Calculated properties

Crystal; Symmetry; Case; Method; Remark; Result; expt.
NiO2; -; nanosheet; HSE06+BSE; -; "binding energy of the lowest direct exciton 1.230 eV; energy of the lowest bright exciton 2.503 eV"; -
MnFe2; Fmmm; -; DFT (LDA); -; net moment 1.6 μB/atom; -
La2AgAuO4; P2; superlattice, 2/2 stacking; DFT-r2SCAN; -; mean electron mass 0.68 m_e; -
Zr2TiSnS2Se6; Cm; superlattice, 2/2 stacking; r²SCAN+D3(BJ); -; volume 24 Å³/atom; -
BaSrSn2N4; P222_1; superlattice, 2/2 stacking; DFT-HSE06; -; mean electron mass 0.27 m_e; -
SmOBr; P4/nmm; -; rev-vdW-DF2; -; "lattice constant a 3.961 Å; lattice constant c 7.633 Å; density 6.830 g/cm³; mean distance to the nearest neighbour 2.600 Å; mean distance from Sm to its 4 nearest neighbours 2.304 Å"; a = 3.95, c = 7.909 Å, density 6.616 g/cm³
Ag4InBi; F-43m; -; rev-vdW-DF2; doubtful: it includes the strain energy of another functional's geometry; energy of formation 0.0 eV/atom; -
cubic Laves phase NbCo2; -; -; DFT-r2SCAN; -; energy of formation 0.0 eV/atom; formation enthalpy -13.7 kcal/mol (298 K)
ordered Cr2As0.5P0.5; P4/nmm; superlattice, 2/2 stacking; DFT-r2SCAN; not the ground state; "density of states within about 0.4 eV of the Fermi level 0.596 states/eV per atom; spin polarisation near the Fermi level -5.49 %; largest spin moment on one atom 3.428 μB"; -
TaPd; P4/nmm; -; DFT (LDA); -; density of states within about 0.4 eV of the Fermi level 0.542 states/eV per atom; -
ordered Mo0.5W0.5N; P-6m2; superlattice, 1/1 stacking; DFT-PBEsol; -; density of states within about 0.4 eV of the Fermi level 0.534 states/eV per atom; -
Ca2Al2Ga2SnGe; Cmmm; 1 + 1 superlattice; DFT-r2SCAN; -; mean distance from Al to its 12 nearest neighbours 3.100 Å; -
RbKNb2O6; Amm2; superlattice, 2/2 stacking; DFT (LDA); -; calculated band gap 2.3 eV; -
BaAuAs; P6_3/mmc; -; DFT-r2SCAN; -; "density 8.229 g/cm³; mean distance to the nearest neighbour 2.922 Å; lattice constant a 4.571 Å; lattice constant c 9.126 Å; mean distance from Ba to its 12 nearest neighbours 3.489 Å"; a = 4.535, c = 9.027 Å (diffraction)
Al2SeSBrCl; Pm; superlattice, 1/1 stacking; rev-vdW-DF2; doubtful: two programs disagree under rev-vdW-DF2; hole mass (harmonic mean over directions) 1.099 m_e; -
WMnO4; Cmcm; -; DFT-PBEsol; not the ground state; net moment 0.8 μB/atom; -
AgCuCoSn; Pmmm; -; DFT-HSE06; -; density of states within about 0.4 eV of the Fermi level 0.400 states/eV per atom; -
BaSrGaNbO6; F-43m; superlattice, 1/1 stacking; DFT-HSE06; -; hole mass (harmonic mean over directions) 1.217 m_e; -
NbMo5; C2/m; -; vdW-DF3-opt2; doubtful: it includes the strain energy of another functional's geometry; energy of formation -0.1 eV/atom; -
Sc3Ru2Fe; P4/mmm; -; WC; -; calculated band gap 0.0 eV; -
TaFe2Ni2Zn; P-4m2; 2 + 2 superlattice; DFT-PBEsol; -; energy of formation -0.2 eV/atom; -
ordered Sc0.5Al0.5N; Pmc2_1; -; DFT-HSE06; -; "onset of strong absorption (10 per μm) 4.176 eV; reflectance at 589 nm 18.09 %; refractive index at 589 nm 2.481; extinction coefficient at 589 nm 0.000; refractive index at 193 nm 3.027; extinction coefficient at 193 nm 1.175"; -
MnOF2; P4/mmm; -; SCAN+rVV10; doubtful: it includes the strain energy of another functional's geometry; energy of formation -2.2 eV/atom; -
CsKV2N4; F-43m; -; DFT-HSE06; -; "lattice constant a 8.225 Å; density 3.939 g/cm³; mean distance to the nearest neighbour 2.187 Å; mean distance from V to its 4 nearest neighbours 1.781 Å"; -
CaCdO2; P4/nmm; superlattice, 4/4 stacking; evGW0@r²SCAN; -; calculated band gap 1.8 eV; Cd0.5Ca0.5O (alloy, Fm-3m): optical gap 2.83 eV
ordered Sc0.5In0.5N; P-4m2; superlattice, 1/1 stacking; DFT-r2SCAN; -; mean electron mass 0.28 m_e; -
Zr4Ta2BiSb; P4/mmm; superlattice, 1/1 stacking; DFT-r2SCAN; -; volume 21 Å³/atom; -
BaHgGe; P63/mmc; -; PBEsol+D3(BJ); doubtful: it includes the strain energy of another functional's geometry; energy of formation -0.6 eV/atom; -
NiSnSb2; P3m1; -; DFT-HSE06; doubtful: it includes the strain energy of another functional's geometry; energy of formation 0.1 eV/atom; -
PtSn4-type IrSn4; -; -; DFT-HSE06; -; calculated band gap 0.0 eV; IrSn4 (I41/acd): band gap 0 eV (a metal, no gap)
PdCd4Au2; P-4m2; -; PET-MAD-S 1.6 (machine-learned potential); -; "shear modulus (Hill average) 18.70 GPa; Young's modulus (Hill average) 52.27 GPa; elastic constant C11 102.3 GPa; elastic constant C12 93.61 GPa; elastic constant C13 70.43 GPa; elastic constant C33 97.12 GPa"; -
Ti2AgAu; Pmm2; superlattice, 3/3 stacking; DFT-r2SCAN; -; mean distance from Au to its 12 nearest neighbours 2.880 Å; -